CsRbSn2I6 (space group P4/mmm) by PET-OMat-S+D3(BJ) (machine-learned potential) => elastic constant C44 3.66 GPa
rhombohedral Zn2SeTe (space group No. 166) by MACE-MPA-0 (machine-learned potential) => elastic constant C44 29.09 GPa
hexagonal ZrMoN2 (space group No. 174) by SevenNet-l3i5 (machine-learned potential) => elastic constant C44 69.87 GPa, Poisson's ratio (Hill average) 0.398, longitudinal speed of sound in a polycrystal 6.686 km/s, transverse speed of sound in a polycrystal 2.751 km/s, elastic Debye temperature 406.3 K
L12 Pt3In by r2SCAN => elastic constant C44 89.38 GPa, Poisson's ratio (Hill average) 0.354, longitudinal speed of sound in a polycrystal 4.196 km/s, transverse speed of sound in a polycrystal 1.992 km/s, elastic Debye temperature 263.6 K; vs experiment: Debye temperature = 272 K (Cu3Au type, calorimetric, extrapolated to 0 K)
tetragonal TaNbC2 (space group No. 123) by PET-MAD-S 1.6 (machine-learned potential) => elastic constant C44 86.14 GPa, Poisson's ratio (Hill average) 0.260, longitudinal speed of sound in a polycrystal 6.121 km/s, transverse speed of sound in a polycrystal 3.485 km/s, elastic Debye temperature 515.4 K
L12 Pt3Mn (space group Pm-3m), on the lattice of Pt3Zn by PBE => elastic constant C44 114.3 GPa, largest spin moment on one atom 3.809 μB, Drude plasma energy (mean over directions) 5.995 eV, resistivity times mean free path, ρλ (mean over directions) 7.638 10⁻¹⁶ Ω m², Poisson's ratio (Hill average) 0.314, longitudinal speed of sound in a polycrystal 4.386 km/s; vs experiment: unstrained Pt3Mn (Pm-3m): ordered moment = 3.6 μB (for Mn)
trigonal Cd4HgTe5 (space group No. 156) by PET-MAD-S 1.6 (machine-learned potential) => elastic constant C44 11.11 GPa, Poisson's ratio (Hill average) 0.343, longitudinal speed of sound in a polycrystal 3.045 km/s, transverse speed of sound in a polycrystal 1.489 km/s, elastic Debye temperature 151.8 K
hexagonal Ti3Co3GeSi2 (space group No. 174) by MACE-MPA-0 (machine-learned potential) => elastic constant C44 117.0 GPa
tetragonal BaCaW2O8 (space group No. 82) by PET-MAD-S 1.6 (machine-learned potential) => elastic constant C44 27.51 GPa, Poisson's ratio (Hill average) 0.324, longitudinal speed of sound in a polycrystal 4.271 km/s, transverse speed of sound in a polycrystal 2.179 km/s, elastic Debye temperature 295.4 K
Ag3Hg (space group Pm-3m), on the lattice of Ti3Hg by PBE => elastic constant C44 47.04 GPa, Poisson's ratio (Hill average) 0.382, longitudinal speed of sound in a polycrystal 3.597 km/s, transverse speed of sound in a polycrystal 1.574 km/s, elastic Debye temperature 202.8 K
tetragonal B4SbAs2P (space group No. 111) by GFN1-xTB (tight binding) => elastic constant C44 136.4 GPa
tetragonal PbSi6C7 (space group No. 119) by PET-OMat-S (machine-learned potential) => elastic constant C44 176.0 GPa, Poisson's ratio (Hill average) 0.180, longitudinal speed of sound in a polycrystal 8.994 km/s, transverse speed of sound in a polycrystal 5.616 km/s, elastic Debye temperature 817.6 K
tetragonal Sc3InYN5 (space group No. 107) by PET-OMAD-S (machine-learned potential) => elastic constant C44 128.7 GPa
rhombohedral scandium(III) oxide (Sc2O3) (space group No. 148) by SevenNet-0 (machine-learned potential) => elastic constant C44 59.96 GPa, Poisson's ratio (Hill average) 0.273, longitudinal speed of sound in a polycrystal 8.032 km/s, transverse speed of sound in a polycrystal 4.492 km/s, elastic Debye temperature 640.0 K; vs experiment: Sc2O3 (Ia-3): Poisson's ratio = 0.288 (polycrystal, 99.8% dense, ultrasonic pulse-echo), longitudinal speed of sound = 8.8 km/s (at room temperature, by ultrasonic pulse-echo, on a polycrystal), transverse speed of sound = 4.801 km/s (polycrystal, 99.8% dense, ultrasonic pulse-echo)
hexagonal Co4GeSn (space group No. 187) by MACE-MPA-0 (machine-learned potential) => elastic constant C44 21.51 GPa, Poisson's ratio (Hill average) 0.398, longitudinal speed of sound in a polycrystal 5.037 km/s, transverse speed of sound in a polycrystal 2.078 km/s, elastic Debye temperature 300.0 K
hexagonal CeHgSn (space group No. 186) by SevenNet-l3i5 (machine-learned potential) => elastic constant C44 22.14 GPa, Poisson's ratio (Hill average) 0.370, longitudinal speed of sound in a polycrystal 2.800 km/s, transverse speed of sound in a polycrystal 1.270 km/s, elastic Debye temperature 140.6 K
B2 ScAg by r2SCAN => elastic constant C44 47.54 GPa, Poisson's ratio (Hill average) 0.319, longitudinal speed of sound in a polycrystal 4.659 km/s, transverse speed of sound in a polycrystal 2.404 km/s, elastic Debye temperature 295.2 K
rutile-type zirconium oxide (space group No. 136) by MACE-MPA-0 (machine-learned potential) => elastic constant C44 86.98 GPa, Poisson's ratio (Hill average) 0.308; vs experiment: ZrO2 (phase not stated): Poisson's ratio = 0.31 (298 K)
Ga3BP3Sb (space group P3m1) by PET-OMat-S (machine-learned potential) => elastic constant C44 30.65 GPa, Poisson's ratio (Hill average) 0.293, Vickers hardness (empirical estimate) 5.336 GPa, longitudinal speed of sound in a polycrystal 5.202 km/s, transverse speed of sound in a polycrystal 2.812 km/s, elastic Debye temperature 343.2 K
rhombohedral Al5P3N2 (space group No. 160) by MACE-MPA-0 (machine-learned potential) => elastic constant C44 38.27 GPa
rhombohedral SrSm (space group No. 166) by MACE-MPA-0 (machine-learned potential) => elastic constant C44 7.73 GPa, Poisson's ratio (Hill average) 0.296, longitudinal speed of sound in a polycrystal 2.675 km/s, transverse speed of sound in a polycrystal 1.441 km/s, elastic Debye temperature 138.0 K
rhombohedral Cd2AsI (space group No. 160) by PBE => elastic constant C44 1.93 GPa, Poisson's ratio (Hill average) 0.328
cubic TiCr3N4 (space group No. 221) by r2SCAN (remark: not the ground state) => elastic constant C44 171.7 GPa, largest spin moment on one atom 2.783 μB, Poisson's ratio (Hill average) 0.214, longitudinal speed of sound in a polycrystal 9.545 km/s, transverse speed of sound in a polycrystal 5.758 km/s, elastic Debye temperature 904.2 K
rhombohedral Cs2LiLuCl6 (space group No. 166) by SevenNet-l3i5 (machine-learned potential) => elastic constant C44 6.01 GPa, Poisson's ratio (Hill average) 0.303, longitudinal speed of sound in a polycrystal 2.720 km/s, transverse speed of sound in a polycrystal 1.445 km/s, elastic Debye temperature 154.5 K